Cs8AuTl6In5 (R-3c) by DFT-r2SCAN -> clamped-ion permittivity ε∞ computed with the r2SCAN functional 10.07
ZnAl2S4 (Cmc21) by DFT-r2SCAN -> clamped-ion permittivity ε∞ computed with the r2SCAN functional 4.23
KNa2Sb (Fm-3m) by DFT-r2SCAN -> clamped-ion permittivity ε∞ computed with the r2SCAN functional 6.76
inverse perovskite Ba3SiO by DFT-r2SCAN -> clamped-ion permittivity ε∞ computed with the r2SCAN functional 13.79
aluminum phosphate (AlPO4) (I41/amd) by DFT-r2SCAN -> clamped-ion permittivity ε∞ computed with the r2SCAN functional 3.05; vs measured: AlPO4 (P3221): electronic permittivity 2.35 (along c, optical value quoted from Weber's handbook)
Ba2Sr3(BO3)3Cl (C2221) by DFT-r2SCAN -> clamped-ion permittivity ε∞ computed with the r2SCAN functional 3.01
monoclinic calcium carbide-III by DFT-r2SCAN -> clamped-ion permittivity ε∞ computed with the r2SCAN functional 3.67
high-pressure rhombohedral potassium chlorate by DFT-r2SCAN -> clamped-ion permittivity ε∞ computed with the r2SCAN functional 2.37